In experiments on BN (P-6m2), a = 2.504, c = 6.661 Å (α, hexagonal). We ran r²SCAN+rVV10 on boron nitride (BN) (No. 187) (remark: doubtful) and found that its c-axis length is 6.507 Å.
When HfNbO₆Pb₂ (No. 123) (-2% [100] uniaxial strain) is calculated with DFT (LDA), the c-axis length is 8.139 Å, the D_calc is 9.912 g cm⁻³, the mean distance to the closest neighbouring atom is 2.164 Å, the minimum distance from Hf to its nearest neighbors is 1.981 Å, the longest Hf bond length in the first coordination shell is 2.065 Å and the mean ε_trans is 0.472 %.
In experiments on unstrained SiO2 (high quartz, P6222), a = 4.999, c = 5.457 Å (high-temperature form). In experiments on unstrained SiO2 (β-quartz, P6222), the density is 2533 kg/m³ (high-temperature phase). We ran DFT-r2SCAN on SiO2 (P6222) (-1% biaxial strain in the (10-10) plane) and found that its c-axis length is 5.489 Å, its D_calc is 2.457 g cm⁻³, its mean distance to the closest neighbouring atom is 1.605 Å, its minimum distance from O to its nearest neighbors is 1.603 Å, its longest O bond length in the first coordination shell is 1.606 Å and its out-of-plane strain ε⊥ for the (10-10) orientation is 1.031 %.
As measured, unstrained La4Ni3O8 (I4/mmm) has a = 3.971, c = 26.106 Å (diffraction). We ran DFT-PBE on La438 (La₄Ni₃O₈) (No. 139) (biaxially strained by +1% in the (100) plane) and found that its c-axis length is 26.59 Å, its D_calc is 6.793 g cm⁻³, its mean distance to the closest neighbouring atom is 2.160 Å, its minimum distance from La to its nearest neighbors is 2.369 Å, its longest La bond length in the first coordination shell is 2.666 Å and its out-of-plane strain ε⊥ for the (100) orientation is -0.653 %.
We ran rev-vdW-DF2 on GeSi4C4Sn (P3m1) (+1.5% biaxial strain in the (0001) plane) (remark: doubtful) and found that its c-axis length is 16.14 Å.
When HfZr2NbO8 (P-4m2) (+1% uniaxial strain along [100]) is calculated with DFT-PBEsol, the c-axis length is 10.21 Å, the D_calc is 7.420 g cm⁻³, the mean distance to the closest neighbouring atom is 2.062 Å, the minimum distance from Nb to its nearest neighbors is 2.036 Å, the longest Nb bond length in the first coordination shell is 2.052 Å and the mean ε_trans is -0.318 %.
We ran DFT-PBEsol on ordered Sc₀.₇₅Al₀.₂₅N (No. 166) (-2% [11-20] uniaxial strain) and found that its c-axis length is 30.31 Å, its D_calc is 4.367 g cm⁻³, its mean distance to the closest neighbouring atom is 2.154 Å, its minimum distance from Sc to its nearest neighbors is 2.197 Å, its longest Sc bond length in the first coordination shell is 2.225 Å and its mean ε_trans is 0.435 %.
We ran DFT-PBEsol on Ag₂AlAsPt₂ (No. 99) (biaxially strained by -0.5% in the (100) plane) and found that its c-axis length is 6.343 Å, its D_calc is 11.64 g cm⁻³, its mean distance to the closest neighbouring atom is 2.545 Å, its minimum distance from Pt to its nearest neighbors is 2.526 Å, its longest Pt bond length in the first coordination shell is 3.030 Å and its out-of-plane strain ε⊥ for the (100) orientation is 0.812 %.
When ordered In₀.₁₂₅Al₀.₈₇₅N (No. 156) (biaxially strained by +2% in the (10-10) plane) is calculated with DFT-PBEsol, the c-axis length is 20.85 Å, the D_calc is 3.804 g cm⁻³, the mean distance to the closest neighbouring atom is 1.926 Å, the minimum distance from In to its nearest neighbors is 2.070 Å, the longest In bond length in the first coordination shell is 2.222 Å and the out-of-plane strain ε⊥ for the (10-10) orientation is -1.288 %.
In the lab, LiCH3O3 (Pna21) shows a = 9.974, b = 6.41, c = 4.833 Å (single crystal, 110 K, high-resolution single-crystal X-ray diffraction, on the paper's own axes). When LiCH₃O₃ (No. 33) (at 2 GPa) is calculated with r²SCAN+D3(BJ), the c-axis length is 4.719 Å, the D_calc is 1.705 g cm⁻³, the mean distance to the closest neighbouring atom is 1.193 Å, the minimum distance from O to its nearest neighbors is 0.983 Å, the longest O bond length in the first coordination shell is 1.258 Å and the relative change in volume ΔV/V0 is -7.541 %.
We ran DFT-PBEsol on BaGeK₂O₄ (No. 82) (remark: doubtful) and found that its c-axis length is 9.188 Å.
We ran DFT-PBEsol on CCr₂N (No. 187) (biaxially strained by -1.2% in the (10-10) plane) and found that its c-axis length is 10.19 Å, its D_calc is 6.918 g cm⁻³, its mean distance to the closest neighbouring atom is 1.988 Å, its minimum distance from Cr to its nearest neighbors is 1.973 Å, its longest Cr bond length in the first coordination shell is 2.008 Å and its out-of-plane strain ε⊥ for the (10-10) orientation is 0.670 %.
Experiment gives unstrained IrMn3 (L12 (AuCu3 type), Pm-3m) a density of 11070 kg/m³. We ran DFT-PBE on IrMn₃ (No. 194) (biaxially strained by +2.4% in the (10-10) plane) and found that its c-axis length is 4.139 Å, its D_calc is 12.31 g cm⁻³, its mean distance to the closest neighbouring atom is 2.457 Å, its minimum distance from Mn to its nearest neighbors is 2.421 Å, its longest Mn bond length in the first coordination shell is 2.836 Å and its out-of-plane strain ε⊥ for the (10-10) orientation is -1.699 %.
When ordered Si₀.₅Ge₀.₅ (No. 194) (+2.4% [11-20] uniaxial strain) is calculated with DFT-PBEsol, the c-axis length is 12.79 Å, the D_calc is 3.853 g cm⁻³, the mean distance to the closest neighbouring atom is 2.374 Å, the minimum distance from Ge to its nearest neighbors is 2.405 Å, the longest Ge bond length in the first coordination shell is 2.479 Å and the mean ε_trans is -0.488 %.
When ordered Sn₀.₂Si₀.₈C (No. 160) (biaxially strained by +1.2% in the (10-10) plane) is calculated with DFT (LDA), the c-axis length is 39.46 Å, the D_calc is 4.218 g cm⁻³, the mean distance to the closest neighbouring atom is 1.907 Å, the minimum distance from C to its nearest neighbors is 1.851 Å, the longest C bond length in the first coordination shell is 2.053 Å and the out-of-plane strain ε⊥ for the (10-10) orientation is -0.459 %.
When ordered InP₀.₅As₀.₅ (No. 115) (biaxially strained by +2% in the (100) plane) is calculated with DFT (LDA), the c-axis length is 6.048 Å, the D_calc is 5.197 g cm⁻³, the mean distance to the closest neighbouring atom is 2.574 Å, the minimum distance from In to its nearest neighbors is 2.554 Å, the longest In bond length in the first coordination shell is 2.629 Å and the out-of-plane strain ε⊥ for the (100) orientation is -1.337 %.
We ran DFT-r2SCAN on RhRu (No. 166) (biaxially strained by -2.25% in the (11-20) plane) and found that its c-axis length is 12.93 Å, its D_calc is 12.79 g cm⁻³, its mean distance to the closest neighbouring atom is 2.631 Å, its minimum distance from Ru to its nearest neighbors is 2.631 Å, its longest Ru bond length in the first coordination shell is 2.714 Å and its out-of-plane strain ε⊥ for the (11-20) orientation is 1.450 %.
When unstrained Ti2AlC0.5N0.5 (alloy, hexagonal, P63/mmc) is measured, the density is 4.2 g/cm³ (polycrystal, experimental density). We ran DFT-PBEsol on Al₂CNTi₄ (No. 164) (biaxially strained by -3.6% in the (10-10) plane) and found that its c-axis length is 13.07 Å, its D_calc is 4.484 g cm⁻³, its mean distance to the closest neighbouring atom is 2.215 Å, its minimum distance from C to its nearest neighbors is 2.048 Å, its longest C bond length in the first coordination shell is 2.093 Å and its out-of-plane strain ε⊥ for the (10-10) orientation is 2.017 %.
As measured, unstrained La2O2Se (hexagonal La2O3 type, P-3m1) has a = 4.07, c = 7.124 Å. When lanthanum oxyselenide (La₂O₂Se) (No. 164) (biaxially strained by -0.5% in the (10-10) plane) is calculated with DFT-PBEsol, the c-axis length is 7.058 Å, the D_calc is 6.456 g cm⁻³, the mean distance to the closest neighbouring atom is 2.523 Å, the minimum distance from Se to its nearest neighbors is 3.090 Å, the longest Se bond length in the first coordination shell is 3.099 Å and the out-of-plane strain ε⊥ for the (10-10) orientation is 0.450 %.
We ran DFT (LDA) on GaO₆Sc₃ (No. 146) (+3.6% [1-100] uniaxial strain) and found that its c-axis length is 13.72 Å, its D_calc is 4.571 g cm⁻³, its mean distance to the closest neighbouring atom is 1.994 Å, its minimum distance from Sc to its nearest neighbors is 2.016 Å, its longest Sc bond length in the first coordination shell is 2.217 Å and its mean ε_trans is -1.227 %.
When Ag2ZnPbS4 (I-42m) (+2.4% biaxial strain in the (100) plane) is calculated with DFT-PBE, the c-axis length is 12.30 Å, the D_calc is 5.197 g cm⁻³, the mean distance to the closest neighbouring atom is 2.455 Å, the minimum distance from S to its nearest neighbors is 2.385 Å, the longest S bond length in the first coordination shell is 2.610 Å and the out-of-plane strain ε⊥ for the (100) orientation is -3.561 %.
In the lab, Se (P3221) shows a = 4.36, c = 4.96 Å (γ) and a density of 4.8 g/cm³ (hexagonal, 300 K). When trigonal selenium (No. 154) is calculated with r²SCAN+D3(BJ), the c-axis length is 5.021 Å, the D_calc is 4.855 g cm⁻³, the mean distance to the closest neighbouring atom is 2.384 Å, the minimum distance from Se to its nearest neighbors is 2.384 Å and the longest Se bond length in the first coordination shell is 2.384 Å.
Experimentally, unstrained CaMnBi2 (P4/nmm) has a = 4.5, c = 11.08 Å (diffraction). When CaMnBi2 (P4/nmm) (+2.4% biaxial strain in the (100) plane) is calculated with DFT-PBEsol, the c-axis length is 10.78 Å, the D_calc is 7.957 g cm⁻³, the mean distance to the closest neighbouring atom is 3.015 Å, the minimum distance from Ca to its nearest neighbors is 3.348 Å, the longest Ca bond length in the first coordination shell is 3.649 Å and the out-of-plane strain ε⊥ for the (100) orientation is -1.970 %.
Experimentally, unstrained MoN (Bh (WC type), P-6m2) has a = 2.86, c = 2.8 Å. Experimentally, unstrained MoN (hexagonal) has a density of 9.18 g/cm³ (theoretical (full) density). We ran DFT-PBEsol on WC-type molybdenum mononitride (No. 187) (biaxially strained by -2% in the (10-10) plane) and found that its c-axis length is 2.769 Å, its D_calc is 9.468 g cm⁻³, its mean distance to the closest neighbouring atom is 2.137 Å, its minimum distance from N to its nearest neighbors is 2.137 Å, its longest N bond length in the first coordination shell is 2.160 Å and its out-of-plane strain ε⊥ for the (10-10) orientation is 1.433 %.
We ran DFT-PBE on Zn4GeSiO8 (I-4) (+1% uniaxial strain along [110]) and found that its c-axis length is 6.587 Å, its D_calc is 4.766 g cm⁻³, its mean distance to the closest neighbouring atom is 1.793 Å, its minimum distance from Ge to its nearest neighbors is 1.778 Å, its longest Ge bond length in the first coordination shell is 1.779 Å and its mean ε_trans is -0.344 %.
We ran DFT-PBE on HfZrNbN3 (P-3m1) (-1% uniaxial strain along [11-20]) and found that its c-axis length is 15.70 Å, its D_calc is 9.770 g cm⁻³, its mean distance to the closest neighbouring atom is 2.237 Å, its minimum distance from Zr to its nearest neighbors is 2.275 Å, its longest Zr bond length in the first coordination shell is 2.306 Å and its mean ε_trans is 0.312 %.
We ran DFT-PBEsol on AlInO₃ (No. 160) (biaxially strained by -3% in the (11-20) plane) and found that its c-axis length is 17.42 Å, its D_calc is 5.937 g cm⁻³, its mean distance to the closest neighbouring atom is 1.901 Å, its minimum distance from Al to its nearest neighbors is 1.841 Å and its out-of-plane strain ε⊥ for the (11-20) orientation is 3.257 %.
We ran DFT-r2SCAN on Ba₂O₆SnZr (No. 123) (+1% [100] uniaxial strain) and found that its c-axis length is 8.283 Å, its D_calc is 6.603 g cm⁻³, its mean distance to the closest neighbouring atom is 2.246 Å, its minimum distance from Ba to its nearest neighbors is 2.918 Å, its longest Ba bond length in the first coordination shell is 2.979 Å and its mean ε_trans is -0.217 %.
We ran DFT-PBEsol on ordered CdS₀.₈Se₀.₂ (No. 160) (biaxially strained by +1.6% in the (10-10) plane) and found that its c-axis length is 51.81 Å, its D_calc is 4.949 g cm⁻³, its mean distance to the closest neighbouring atom is 2.548 Å, its minimum distance from Se to its nearest neighbors is 2.613 Å, its longest Se bond length in the first coordination shell is 2.651 Å and its out-of-plane strain ε⊥ for the (10-10) orientation is -1.778 %.
In the lab, Ba3In2O6 (I4/mmm) shows a = 4.192, c = 21.689 Å (diffraction). When Ba₃In₂O₆ (No. 139) is calculated with DFT-PBEsol (remark: doubtful), the c-axis length is 21.62 Å and the minimum distance from Ba to its nearest neighbors is 2.566 Å.
When ordered Cd₀.₅Zn₀.₅Se₀.₅Te₀.₅ (No. 160) (biaxially strained by +1.2% in the (10-10) plane) is calculated with DFT (LDA), the c-axis length is 21.30 Å, the D_calc is 5.837 g cm⁻³, the mean distance to the closest neighbouring atom is 2.557 Å, the minimum distance from Zn to its nearest neighbors is 2.513 Å, the longest Zn bond length in the first coordination shell is 2.604 Å and the out-of-plane strain ε⊥ for the (10-10) orientation is -1.206 %.
We ran DFT-PBEsol on ordered Hf₀.₇₅Zr₀.₂₅O₂ (No. 115) (biaxially strained by +3% in the (100) plane) and found that its c-axis length is 10.61 Å, its D_calc is 9.203 g cm⁻³, its mean distance to the closest neighbouring atom is 2.054 Å, its minimum distance from Hf to its nearest neighbors is 2.036 Å, its longest Hf bond length in the first coordination shell is 2.086 Å and its out-of-plane strain ε⊥ for the (100) orientation is -2.253 %.